Compound & Symmetry & Case & Method & Remark & Result & lab value \\
\hline
Mg2Bi3As & C2 & - & PBEsol & - & energy of formation -0.11 eV per atom & - \\
CsAuCdSe$_2$ & Cmme & -0.75% biaxial strain in the (001) plane & PBEsol & - & lowest optical phonon at the zone centre (negative if imaginary) 31.53 cm⁻¹; mean electronic relative permittivity 6.066; long-wavelength refractive index (mean over directions) 2.463 & - \\
In$_3$Al$_2$GaSb$_6$ & P31m & +0.75% biaxial strain in the (0001) plane & HSE06 & - & volume 32.4 Å³ per atom & - \\
IrNi$_4$ & I4/m & - & PET-OMat-S (machine-learned potential) & - & bulk modulus 221 GPa & - \\
Ti2CuPd5 & I4/mmm & - & PBEsol & doubtful: two programs disagree under PBEsol & density of states within about 0.2 eV of the Fermi level 1.081 states/eV per atom & - \\
ordered Hf$_{0.8}$Zr$_{0.2}$SSe & P3m1 & - & HISS & - & computed smallest direct gap 2.050 eV & - \\
GaAlS$_3$ & Cc & - & r2SCAN & - & shortest distance from S to its first shell of neighbours 2.185 Å; longest distance from S to its first shell of neighbours 2.331 Å & - \\
SnGeSi & P$\bar{3}$m1 & - & r2SCAN & - & lattice constant a 4.160 Å; lattice constant c 10.25 Å; density 4.743 g/cm³; mean distance to the nearest neighbour 2.463 Å; shortest distance from Si to its first shell of neighbours 2.399 Å; longest distance from Si to its first shell of neighbours 2.498 Å & - \\
ZrSiO$_4$ & F$\bar{4}$3m & - & LDA & - & energy of formation -3.25 eV per atom & ZrSiO4 (I41/amd): formation enthalpy -2035 kJ/mol (powder, 298 K, oxide melt solution calorimetry) \\
Na2LaBiSe2S2 & P2/m & - & PBEsol & - & energy of formation -1.25 eV per atom & - \\
LuScZnIn & I4/mmm & - & r2SCAN+D3(BJ)-ATM & - & energy of formation -0.48 eV per atom & - \\
Sr$_2$ThLi$_2$S$_5$ & C2/m & - & SevenNet-l3i5 (machine-learned potential) & - & volume 23.5 Å³ per atom & - \\
CsCuC$_2$ & P4/mmm & - & QSGW & - & computed smallest direct gap 4.668 eV & - \\
TaWMo$_4$ & Cmmm & - & PBEsol & - & density of states within about 0.2 eV of the Fermi level 0.489 states/eV per atom; shear modulus (Hill average) 125.1 GPa; Young's modulus (Hill average) 326.2 GPa; Poisson's ratio (Hill average) 0.304; longitudinal speed of sound in a polycrystal 5.801 km/s; transverse speed of sound in a polycrystal 3.080 km/s & - \\
MgSc$_3$Ru$_2$ & P4/mmm & - & WC & doubtful & density of states within about 0.2 eV of the Fermi level 0.657 states/eV per atom & - \\
AsSCl & P6$_3$mc & - & HSE06+D3(BJ) & - & computed band gap 2.02 eV & - \\